Computed values

We ran DFT (PBE) on TiHfSi2 (titanium hafnium silicide) (Pmmm, no. 47) and found that its average DOS within approximately ±0.2 eV of the Fermi level is 0.490 states/eV per atom and its mean magnitude of the group velocity on the Fermi surface is 4.542 10⁵ m/s.
When ZrNb2MoN4 (P-3m1) (-2% biaxial strain in the (11-20) plane) is calculated with DFT-LDA (remark: doubtful: the k-mesh, or the interpolation on it, may be too coarse), the average DOS within approximately ±0.2 eV of the Fermi level is 0.377 states/eV per atom.
We ran DFT (PBE) on FeSi (P213) (on the lattice of RuSi) and found that its average DOS within approximately ±0.2 eV of the Fermi level is 0.905 states/eV per atom, its spin polarization around the Fermi energy is -75.52 %, its polycrystalline shear modulus in the Voigt-Reuss-Hill approximation is 61.20 GPa, its Hill Young's modulus E_H is 138.5 GPa, its elastic stiffness c11 is 117.1 GPa and its elastic stiffness c12 is 35.52 GPa. Measurements on unstrained FeSi (P213) find a shear modulus of 116.5 GPa (ultrasonic interferometry with synchrotron X-rays), a Young's modulus of 312 GPa (polycrystal, 273 K, flexural resonance), a C11 of 316.7 GPa (single crystal, 300 K) and a C12 of 112.9 GPa (single crystal, 292.8 K, ultrasonic pulse-echo).
When the Au-In-Sn compound Au3In2Sn (C2/m, no. 12) is calculated with LAK, the average DOS within approximately ±0.2 eV of the Fermi level is 0.264 states/eV per atom.